ordered Sn0.5Si0.5O2 (C222_1) by PBEsol (remark: doubtful: it includes the strain energy of another functional's geometry) → energy of formation -2.05 eV per atom
rock-salt zirconium carbide by LDA (remark: doubtful) → bulk modulus 247 GPa [measured: bulk modulus 223.1 GPa]
Ti2NbZrSi4 (Pmm2), at 2.5 GPa by PBEsol → volume 15.1 Å³ per atom
cubic aluminum antimonide, +4.5% biaxial strain in the (111) plane by RPBE → volume 33.0 Å³ per atom [measured: unstrained AlSb (F-43m): volume 28.86 Å³/atom (diffraction)]
half-Heusler CuMgSb, -0.75% biaxial strain in the (001) plane by r2SCAN → density of states within about 0.2 eV of the Fermi level 0.095 states/eV per atom
VZr3O8 (Pm-3m), at 4 GPa by LDA → density of states within about 0.4 eV of the Fermi level 0.212 states/eV per atom, spin polarisation near the Fermi level 99.44 %, largest spin moment on one atom 1.019 μB
WSSe (P3m1), -0.75% uniaxial strain along [11-20] by PBE+D3(BJ) (remark: doubtful) → mean electron mass 0.48 electron masses
V3WSeTe7 (Pm), on the lattice of WMo3SeTe7 by r2SCAN+rVV10 → computed band gap 0.00 eV